{"formula": "NaLaMo2O8 (sodium lanthanum molybdenum oxide)", "sg": "I-4", "case": "under 4 GPa pressure", "xc": "PET-OMAD-S (machine-learned potential)", "volume [Å³ per atom]": 13.1}
{"formula": "ordered ReS0.5Se0.25Te1.25", "sg": "Pm", "xc": "rev-vdW-DF2", "formation energy [eV per atom]": -0.08}
{"formula": "Mo2Ni intermetallic", "sg": "Fm-3m", "case": "under 3 GPa pressure", "xc": "DFT-PBE", "density of states within about 0.2 eV of the Fermi level [states/eV per atom]": 1.230, "mean Fermi velocity [10⁵ m/s]": 3.632}
{"formula": "ordered Hf0.6Zr0.4C", "sg": "R-3m", "case": "under +1.8% shear between [0001] and [1-100]", "xc": "DFT (r2SCAN)", "calculated band gap [eV]": 0.00}
{"formula": "Co1 N1 O2 Sr1", "sg": "P4/mmm", "xc": "PET-OMat-S (machine-learned potential)", "volume [Å³ per atom]": 11.7}
{"formula": "TbCoBi3 intermetallic", "sg": "Pbcm", "xc": "DFT-PBE", "lattice constant a [Å]": 12.71, "lattice constant b [Å]": 6.448, "lattice constant c [Å]": 6.233}
{"formula": "Ba4ScSbTa2O12", "sg": "P4/mmm", "case": "+1% uniaxial strain along [110]", "xc": "SevenNet-0 (machine-learned potential)", "volume [Å³ per atom]": 15.1}
{"formula": "ordered Ge0.5SiSn0.5C", "sg": "P3m1", "case": "+0.8% uniaxial strain parallel to [11-20]", "xc": "DFT (r2SCAN)", "density of states within about 0.4 eV of the Fermi level [states/eV per atom]": 0.092, "energy relative to the unstrained cell [meV/atom]": 0.506, "uniaxial stress, positive in tension [GPa]": 1.369}
{"formula": "TiTa2NbO8 (titanium tantalum niobium oxide)", "sg": "Pmmm", "xc": "DFT-PBE", "density [g/cm³]": 7.410, "mean distance to the nearest neighbour [Å]": 2.016, "lattice constant a [Å]": 2.967, "lattice constant b [Å]": 6.857, "lattice constant c [Å]": 6.945, "mean distance from the Ta site to its 6 nearest neighbours [Å]": 2.030}
{"formula": "lithium niobite (LiNbO2)", "case": "biaxially strained by +0.5% in the (11-20) plane", "xc": "GW (G₀W₀@PBE)", "calculated band gap [eV]": 2.39}
{"formula": "Co2Pd5Zn2Ga", "sg": "C2/m", "xc": "DFT-PBE", "lattice constant a [Å]": 13.49, "lattice constant b [Å]": 4.064, "lattice constant c [Å]": 5.293, "β of the conventional cell [°]": 101.7}
{"formula": "ordered Ge0.75Sn0.25", "sg": "R3m", "xc": "DFT (r2SCAN)", "volume [Å³ per atom]": 25.9}
{"formula": "Rb3MnNi2F9", "sg": "P63/mmc", "xc": "DFT (r2SCAN)", "largest spin moment on one atom [μB]": 4.570}
{"formula": "Ge2 Hf1 O8 Si1", "sg": "Pmmm", "case": "+1% uniaxial strain parallel to [001]", "xc": "SevenNet-0 (machine-learned potential)", "volume [Å³ per atom]": 10.2}
{"formula": "Mn2NiCuSb2 (manganese nickel copper antimonide)", "sg": "R3m", "xc": "DFT-PBE", "net magnetic moment [μB per atom]": 1.45}
{"formula": "CoPtNi2Al4 intermetallic", "sg": "I4/mmm", "case": "biaxially strained by -1.5% in the (001) plane", "xc": "EAM (force field)", "volume [Å³ per atom]": 13.4}
{"formula": "ordered Mg0.4Cd0.4Hg0.2Se", "sg": "P3m1", "xc": "PET-MAD-S 1.6 (machine-learned potential)", "lowest optical phonon at the zone centre (negative if imaginary) [cm⁻¹]": 14.83}
{"formula": "HgO", "sg": "P3121", "xc": "DFT-PBE", "volume [Å³ per atom]": 18.5, "observed": "HgO (Imm2): volume 16.13 Å³/atom (diffraction)"}
{"formula": "RuRh", "sg": "Pm-3m", "xc": "SCAN", "remark": "doubtful", "volume [Å³ per atom]": 14.4}
{"formula": "Nb1 S2 Te2 W1", "sg": "P3m1", "xc": "rVV10", "density of states at the Fermi level [states/eV per atom]": 0.860}
{"formula": "MgGeO2", "sg": "P4/nmm", "xc": "vdW-DF-cx", "formation energy [eV per atom]": -1.79}
{"formula": "H1 Li4 N1", "sg": "I41/a", "case": "biaxially strained by +2% in the (100) plane", "xc": "DFT (r2SCAN)", "static dielectric constant": 11.0}
{"formula": "FeNiO2", "sg": "C2/m", "case": "-0.5% uniaxial strain along [010]", "xc": "DFT-PBEsol", "remark": "doubtful: the average over energy may be far from the value at the Fermi level itself, and can even change the other way", "density of states within about 0.4 eV of the Fermi level [states/eV per atom]": 0.724}
{"formula": "Al3B2As3Bi2", "sg": "R3m", "case": "at 4 GPa", "xc": "DFT-PBE", "volume [Å³ per atom]": 21.6}
{"formula": "Ca2ZrTiO6", "sg": "I4/m", "xc": "DFT-PBE", "remark": "without LO-TO splitting", "highest zone-center phonon frequency [cm⁻¹]": 799}
{"formula": "h-BN", "case": "-0.8% uniaxial strain parallel to [1-100]", "xc": "rev-vdW-DF2", "lattice constant a [Å]": 2.496, "lattice constant c [Å]": 6.545, "density [g/cm³]": 2.323, "mean distance to the nearest neighbour [Å]": 1.441, "shortest distance from N to its first shell of neighbours [Å]": 1.441, "longest distance from N to its first shell of neighbours [Å]": 1.447, "observed": "unstrained BN (hexagonal (B12), P63/mmc): a = 2.51, c = 6.7 Å; unstrained BN (layered, graphite-like, P63/mmc): density 2.25 g/cm³"}
{"formula": "Ga5 N1 Sb4", "sg": "I-4", "xc": "PET-MAD-S 1.6 (machine-learned potential)", "remark": "without LO-TO splitting", "highest zone-center phonon frequency [cm⁻¹]": 486}
{"formula": "ordered Hf0.5Ti0.5V2H4", "sg": "I-4", "case": "under 4 GPa pressure", "xc": "DFT-PBE", "calculated band gap [eV]": 0.00}
{"formula": "Cs2SnBrClI4", "sg": "I4mm", "xc": "DFT-PBEsol", "calculated band gap [eV]": 0.23}
{"formula": "ZnC12", "sg": "P6/mmm", "case": "on the lattice of LiC12", "xc": "rev-vdW-DF2", "mean distance to the nearest neighbour [Å]": 1.504, "mean distance from the Zn site to its 12 nearest neighbours [Å]": 2.486}
{"formula": "Y3Sc4InN8 (yttrium scandium indium nitride)", "sg": "Pm", "case": "under 1.5 GPa pressure", "xc": "hybrid DFT (HSE06)", "calculated band gap [eV]": 1.49}
{"formula": "Hg", "sg": "P6/mmm", "case": "-1.6% uniaxial strain parallel to [0001]", "xc": "DFT (r2SCAN)", "mean transverse strain [%]": 0.329}